crystal, space group, method, cell volume per atom [Å³/atom], measured
orthorhombic GaV₂, Pnma, DFT-r2SCAN, 14.0, -
orthorhombic Pt₃Pd, Cmmm, DFT-r2SCAN, 15.2, -
monoclinic Sn₃AlSr, C2/m, DFT-r2SCAN, 28.1, -
cubic CdPd₂Sc, Fm3̄m, DFT-r2SCAN, 17.2, -
tetragonal InFeRh₂, P4/mmm, DFT-r2SCAN, 14.9, -
monoclinic PuRbCs₂Br₆, P2₁/c, r²SCAN+U, 43.4, -
monoclinic CeCaK₂Se₄, P2/m, r²SCAN+rVV10, 29.6, -
orthorhombic MnNa₂F₄, Pbam, r²SCAN+U, 12.6, -
trigonal Pa₂BiRb₃O₉, P3̄m1, DFT-r2SCAN, 16.2, -
monoclinic C₁₈H₁₆, P2₁/c, r²SCAN+rVV10, 9.1, "volume 9.27 Å³/atom (291 K, diffraction)"
Ba2Pd6InSi, R-3m, DFT-r2SCAN, 22.6, -
monoclinic Cu₄Y₄K₂Se₉, C2/m, DFT-r2SCAN, 23.9, -